W2IrPt (I4/mmm)
functional: r²SCAN
volumetric mass density: 20.82 g/cm^3
mean nearest-neighbor separation: 2.733 Å
cell length a: 3.865 Å
unit-cell edge length c: 8.059 Å
minimum distance from W to any other atom: 2.733 Å

tetragonal LaSeF
functional: r²SCAN
volumetric mass density: 6.350 g/cm^3
mean nearest-neighbor separation: 2.763 Å
cell length a: 4.157 Å
unit-cell edge length c: 7.168 Å
average nearest-neighbor distance at the 4-coordinate La site: 2.602 Å
experiment: a = 4.137, c = 7.132 Å (powder X-ray diffraction)

Ti4WC4 (I4/m)
functional: r²SCAN
volumetric mass density: 7.005 g/cm^3
mean nearest-neighbor separation: 2.058 Å
cell length a: 6.788 Å
unit-cell edge length c: 4.356 Å
average nearest-neighbor distance at the 4-coordinate W site: 2.120 Å

TiIrRhPb (I-4m2)
functional: r²SCAN
volumetric mass density: 14.05 g/cm^3
mean nearest-neighbor separation: 2.806 Å
cell length a: 4.148 Å
unit-cell edge length c: 7.557 Å
average nearest-neighbor distance at the 12-coordinate Pb site: 2.848 Å

WPt2S2Se4 (P3m1)
functional: r2SCAN+rVV10
volumetric mass density: 8.465 g/cm^3
mean nearest-neighbor separation: 2.469 Å
cell length a: 3.559 Å
unit-cell edge length c: 17.06 Å
average nearest-neighbor distance at the 6-coordinate W site: 2.523 Å

AgAuBr4 (C2/c)
functional: r2SCAN+D3(BJ)
volumetric mass density: 6.214 g/cm^3
mean nearest-neighbor separation: 2.516 Å
cell length a: 13.24 Å
b-axis lattice constant: 4.169 Å
unit-cell edge length c: 13.63 Å
∠(a, c) of the conventional cell: 117.4 °

SrYAgS2Se (Cmcm)
functional: HSE06
volumetric mass density: 4.840 g/cm^3
mean nearest-neighbor separation: 2.656 Å
cell length a: 4.054 Å
b-axis lattice constant: 13.60 Å
unit-cell edge length c: 10.64 Å
average nearest-neighbor distance at the 10-coordinate Sr site: 3.339 Å

CoB (P63/mmc)
functional: r²SCAN
volumetric mass density: 7.237 g/cm^3
mean nearest-neighbor separation: 1.961 Å
cell length a: 3.132 Å
unit-cell edge length c: 3.768 Å
average nearest-neighbor distance at the 6-coordinate Co site: 2.039 Å
experiment: CoB (Pnma): density 7.25 g/cm³ (single crystal, 291 K, specific gravity)

MgZn5Se6 (P3m1)
functional: r²SCAN
volumetric mass density: 4.899 g/cm^3
mean nearest-neighbor separation: 2.460 Å
cell length a: 4.034 Å
unit-cell edge length c: 19.84 Å
average nearest-neighbor distance at the 4-coordinate Se site: 2.474 Å

Ti2ZnGa (I4/mmm)
functional: r²SCAN
volumetric mass density: 6.268 g/cm^3
mean nearest-neighbor separation: 2.766 Å
cell length a: 4.000 Å
unit-cell edge length c: 7.643 Å
average nearest-neighbor distance at the 12-coordinate Ga site: 2.787 Å

Mn3ZnC (Pm-3m), +1.2% biaxial strain in the (110) plane
functional: r²SCAN
volumetric mass density: 6.332 g/cm^3
mean nearest-neighbor separation: 2.152 Å
minimum first-shell coordination distance d_min of C: 1.989 Å
longest C bond length in the first coordination shell: 2.007 Å
(110) out-of-plane strain: -0.637 %

SrS2 (C2/c)
functional: r²SCAN
volumetric mass density: 3.266 g/cm^3
mean nearest-neighbor separation: 2.413 Å
cell length a: 9.083 Å
b-axis lattice constant: 4.562 Å
unit-cell edge length c: 8.475 Å
∠(a, c) of the conventional cell: 118.5 °

Be2SnGeP4 (I-4)
functional: r²SCAN
volumetric mass density: 3.707 g/cm^3
mean nearest-neighbor separation: 2.240 Å
cell length a: 5.296 Å
unit-cell edge length c: 10.64 Å
average nearest-neighbor distance at the 4-coordinate Ge site: 2.345 Å

Hf4InAl (P-6m2)
functional: r²SCAN
volumetric mass density: 11.45 g/cm^3
mean nearest-neighbor separation: 2.853 Å
cell length a: 4.907 Å
unit-cell edge length c: 5.949 Å
average Hf-site bond length (first coordination sphere): 3.120 Å

BeZn2CdSe4 (P-42m)
functional: r²SCAN
volumetric mass density: 5.211 g/cm^3
mean nearest-neighbor separation: 2.368 Å
cell length a: 5.687 Å
unit-cell edge length c: 5.596 Å
average nearest-neighbor distance at the 4-coordinate Se site: 2.455 Å

Zn6Te5Se (Cm)
functional: HSE06
volumetric mass density: 5.480 g/cm^3
mean nearest-neighbor separation: 2.596 Å
cell length a: 21.23 Å
b-axis lattice constant: 4.293 Å
unit-cell edge length c: 7.424 Å
∠(a, c) of the conventional cell: 96.65 °

RhIrCu6 (P4/mmm)
functional: r²SCAN
volumetric mass density: 11.53 g/cm^3
mean nearest-neighbor separation: 2.581 Å
cell length a: 3.655 Å
unit-cell edge length c: 7.296 Å
average nearest-neighbor distance at the 12-coordinate Ir site: 2.584 Å

Ti4CuInN2 (P-6m2)
functional: r²SCAN
volumetric mass density: 6.188 g/cm^3
mean nearest-neighbor separation: 2.270 Å
cell length a: 3.027 Å
unit-cell edge length c: 13.45 Å
average nearest-neighbor distance at the 12-coordinate In site: 2.998 Å

CsNaAuBi (Ama2)
functional: r²SCAN
volumetric mass density: 5.969 g/cm^3
mean nearest-neighbor separation: 3.053 Å
cell length a: 6.290 Å
b-axis lattice constant: 7.756 Å
unit-cell edge length c: 12.81 Å
average nearest-neighbor distance at the 2-coordinate Na site: 3.057 Å

Ta2WTi (F-43m)
functional: r²SCAN
volumetric mass density: 14.43 g/cm^3
mean nearest-neighbor separation: 2.810 Å
cell length a: 6.489 Å
average nearest-neighbor distance at the 8-coordinate Ti site: 2.810 Å

WVO4 (Imm2)
functional: PBEsol
volumetric mass density: 4.811 g/cm^3
mean nearest-neighbor separation: 1.861 Å
cell length a: 3.898 Å
b-axis lattice constant: 5.851 Å
unit-cell edge length c: 9.043 Å
average nearest-neighbor distance at the 5-coordinate V site: 1.923 Å

cubic CdF2
functional: rev-vdW-DF2
volumetric mass density: 6.210 g/cm^3
mean nearest-neighbor separation: 2.355 Å
cell length a: 5.439 Å
average nearest-neighbor distance at the 6-coordinate Cd site: 2.355 Å
experiment: density 6.34 g/cm³ (fluorite, single crystal, 297.65 K), a = 5.39 Å (cF12)

LaHgSi (P63/mmc)
functional: PBEsol
volumetric mass density: 8.489 g/cm^3
mean nearest-neighbor separation: 2.795 Å
cell length a: 4.378 Å
unit-cell edge length c: 8.665 Å
average nearest-neighbor distance at the 3-coordinate Hg site: 2.527 Å

TaMo2Si6 (C222)
functional: r²SCAN
volumetric mass density: 7.311 g/cm^3
mean nearest-neighbor separation: 2.543 Å
cell length a: 4.677 Å
b-axis lattice constant: 8.046 Å
unit-cell edge length c: 6.534 Å
average nearest-neighbor distance at the 10-coordinate Mo site: 2.640 Å

PbSnS2 (R-3m)
functional: r²SCAN
volumetric mass density: 6.320 g/cm^3
mean nearest-neighbor separation: 2.932 Å
cell length a: 4.169 Å
unit-cell edge length c: 20.43 Å
average nearest-neighbor distance at the 6-coordinate Sn site: 2.915 Å
experiment: PbSnS2 (teallite, Pnma): density 6.501 g/cm³

BaLaGa4 (P6/mmm)
functional: r²SCAN
volumetric mass density: 5.845 g/cm^3
mean nearest-neighbor separation: 2.838 Å
cell length a: 4.360 Å
unit-cell edge length c: 9.580 Å
average nearest-neighbor distance at the 7-coordinate Ga site: 3.021 Å

Hf2CuNi (Amm2)
functional: r²SCAN
volumetric mass density: 12.09 g/cm^3
mean nearest-neighbor separation: 2.632 Å
cell length a: 4.091 Å
b-axis lattice constant: 3.254 Å
unit-cell edge length c: 9.889 Å
average nearest-neighbor distance at the 9-coordinate Cu site: 2.680 Å

zinc-blende CdTe (F-43m), +1% biaxial strain in the (110) plane
functional: r²SCAN
volumetric mass density: 5.591 g/cm^3
mean nearest-neighbor separation: 2.846 Å
minimum first-shell coordination distance d_min of Te: 2.846 Å
longest Te bond length in the first coordination shell: 2.854 Å
(110) out-of-plane strain: -0.898 %
experiment: unstrained CdTe (F-43m): density 5.854 g/cm³ (single crystal, 293 K)

CoGe2N2S2 (C2/m), at p = 2 GPa
functional: r2SCAN+rVV10
volumetric mass density: 5.489 g/cm^3
mean nearest-neighbor separation: 2.039 Å
average Ge-site bond length (first coordination sphere): 1.944 Å

Ag4Ti2SeSTe4 (Cm)
functional: r²SCAN
volumetric mass density: 5.559 g/cm^3
mean nearest-neighbor separation: 2.528 Å
cell length a: 7.292 Å
b-axis lattice constant: 13.03 Å
unit-cell edge length c: 7.220 Å
∠(a, c) of the conventional cell: 90.02 °

Ti2Fe3P2 (R3m)
functional: HSE06
volumetric mass density: 6.616 g/cm^3
mean nearest-neighbor separation: 2.333 Å
cell length a: 3.869 Å
unit-cell edge length c: 18.89 Å
average Fe-site bond length (first coordination sphere): 2.490 Å

Mg4CdTe5 (R3m)
functional: r²SCAN
volumetric mass density: 4.130 g/cm^3
mean nearest-neighbor separation: 2.803 Å
cell length a: 4.587 Å
unit-cell edge length c: 56.10 Å
average nearest-neighbor distance at the 4-coordinate Te site: 2.808 Å